First-principles data

| Compound | Space group | experimental value | Method | Remark | Mean atomic volume [Å3/atom] |
|---|---|---|---|---|---|
| Pd4Ni4Pt | No. 139 | - | EAM (force field) | - | 13.1 |
| HfZrTi2Sn2S12 | No. 1 | - | rev-vdW-DF2 | - | 21.8 |
| Ta5TiFe2 | P-4m2 | - | HISS | - | 15.5 |
| MgCu2SiS2TeSe | No. 8 | - | hybrid DFT (HSE06) | - | 21.7 |
| Zr5Ta3Rh | No. 44 | - | PET-OMat-S (machine-learned potential) | - | 20.1 |
| Mg2AgPd3Al4 | No. 1 | - | DFT (r2SCAN) | - | 16.4 |
| Be4Fe3RuSi4 | No. 44 | - | DFT (PBEsol) | doubtful: it relaxed to a cell whose proportions differ from the given one's by over 8% | 10.0 |
| Cu3SbSe4 | No. 121 | volume = 22.59 Å³/atom (diffraction) | DFT (PBEsol) | - | 22.2 |
| TaNbO5 | Cm | - | DFT (PBEsol) | - | 17.7 |
| CsLiTeCl6 | No. 149 | - | mBEEF | - | 33.6 |
| Ba2PtAl2 | No. 166 | - | PET-OMAD-S (machine-learned potential) | - | 32.7 |
| AgAuSb2Te2 | No. 8 | - | DFT (r2SCAN) | - | 28.7 |
| TiP2S6 | No. 146 | TiP2S6 (Fdd2): volume = 24.13 Å³/atom (diffraction) | PET-MAD-S 1.6+D3(BJ) (machine-learned potential) | - | 22.0 |
| Zr2PtGa2 | P4/mbm | - | DFT (PBEsol) | - | 17.4 |
| Gd2BiO2 | No. 69 | - | DFT (PBEsol) | - | 20.2 |
| Bi3As5Te6 | No. 6 | - | MACE-MPA-0 (machine-learned potential) | - | 30.5 |
| HfPt2 | No. 139 | - | DFT (PBEsol) | - | 16.9 |
| CdZn2S3 | No. 157 | - | Stillinger-Weber (force field) | - | 21.4 |
| Fe2Co4SiGe3 | No. 25 | - | DFT (PBEsol) | - | 12.1 |
| Hf3NiGe2 | No. 62 | - | DFT (r2SCAN) | - | 17.6 |
| MgScGa | No. 189 | - | DFT (PBEsol) | - | 19.5 |
| Zr2PtPd | No. 31 | - | SevenNet-l3i5 (machine-learned potential) | - | 19.3 |
| Ta4Nb4Mo | No. 139 | - | DFT (r2SCAN) | - | 17.7 |
| La2BiSbO8 | I-4 | - | hybrid DFT (HSE06) | - | 14.6 |